First-principles data

| formula | symmetry | system | theory | volume per atom [A^3/atom] | measured |
|---|---|---|---|---|---|
| Mg2HfO4 | Fd-3m | at 8 GPa | PET-MAD-S 1.6 (machine-learned potential) | 10.8 | - |
| ZnTl2SnSb4 | I-42m, no. 121 | - | HSE06 | 34.3 | - |
| AlSiS | R-3m | +1.5% biaxial strain in the (0001) plane | LDA | 21.3 | - |
| MgTaCo2 | P4/mmm, no. 123 | +1.6% (001) biaxial strain | PBEsol | 13.9 | - |
| mercury telluride | P3_221, no. 154 | -2% (11-20) biaxial strain | AM05 | 27.6 | unstrained HgTe (F-43m): volume = 33.85 Å³/atom (diffraction) |
| Mg2ZrN2 | P-3m1 | - | PET-OMat-S (machine-learned potential) | 13.9 | - |
| BaAu3In | I4mm, no. 107 | - | r2SCAN | 25.7 | - |
| BaLaO2Cl | P4mm, no. 99 | - | PET-MAD-S 1.6+D3(BJ) (machine-learned potential) | 25.1 | - |
| Al2SbAs | P4/mmm, no. 123 | uniaxial strain ε = +1.2% along [110] | r2SCAN | 21.1 | - |
| GaAlP2 | P3m1, no. 156 | uniaxial strain ε = +3% along [11-20] | PBEsol | 20.6 | - |
| Ti2Si3C5 | R3m, no. 160 | - | PET-OMAD-S (machine-learned potential) | 11.4 | - |
| LaGaO3 | P63/mmc | - | HSE06 | 14.1 | LaGaO3 (Pnma): volume = 11.78 Å³/atom (diffraction) |